First-principles data

- Nb2CSe2 (R-3m, #166): r2SCAN+D3(BJ) lattice constant a 3.319 Å, cell length c 27.21 Å, density ρ 6.825 g/cc, average nearest-neighbor distance 2.391 Å
- Al2Hf2C (R-3m, #166): r2SCAN meta-GGA (remark: without LO-TO splitting) ω_max(Γ) 615 1/cm
- YAB (YAl3B4O12) (R32), at 8 GPa: HSE06 hybrid DFT computed lowest direct bandgap 7.562 eV; vs observed: YAl3B4O12 (R32) at ambient pressure: optical gap 7.5 eV (ultraviolet transmission cutoff)
- ordered RbTe0.75Se0.25 (Pm, #6), (001) in-plane biaxial strain of -3%: r2SCAN meta-GGA direction-averaged hole mass mh (harmonic mean) 0.642 m0, E_strain 6.891 meV per atom, avg. in-plane stress (+ = tension) -1.014 GPa
- Be2Zn3S4Se (I-4m2, #119): DFT (PBEsol) electron band mass 0.32 m0
- C10H16N2Se2 (P-1, #2), at a pressure of 1 GPa: HSE06+D3 computed lowest direct bandgap 3.537 eV
- ordered YTa0.5Nb0.5Pb (P-4m2, #115): HSE03 atomic volume 24.4 Å³ per atom
- InHf4C2Sb (P-6m2, #187), at a pressure of 7.5 GPa: SevenNet-l3i5 (machine-learned potential) atomic volume 16.8 Å³ per atom
- W2Hf2N3 (Imm2, #44): r2SCAN meta-GGA ΔHf -0.93 eV/atom
- yttrium disulfide (YS2) (P42/mnm, #136): r2SCAN meta-GGA ΔHf -1.55 eV/atom
- GaZn3Ir2Fe4Ru2Ti4 (Fmm2, #42), at a pressure of 4 GPa: DFT (PBEsol) DOS near EF (about ±0.4 eV) 0.903 states/eV per atom, spin polarisation of the electronic states near the Fermi level -55.43 %, largest atomic spin magnetic moment 1.333 μB
- ordered Mg0.6Hg0.4Se (I-4m2, #119): r2SCAN meta-GGA ΔHf -0.97 eV/atom
- beta-Cu2BaS2, uniaxial strain ε = +1.5% along [110]: vdW-DF-cx softest optical mode frequency at q = 0 (negative if unstable) 79.55 1/cm
- orthorhombic cadmium diphosphide, +2% biaxial (100) strain at constant perpendicular cell length: optB88-vdW electron band mass 0.56 m0
- Zn2CdTe3 (Cmc21): DFT (PBEsol) electron band mass 0.08 m0
- ordered TlBr0.8I0.2 (C2/m, #12): EV93 computed band gap 2.73 eV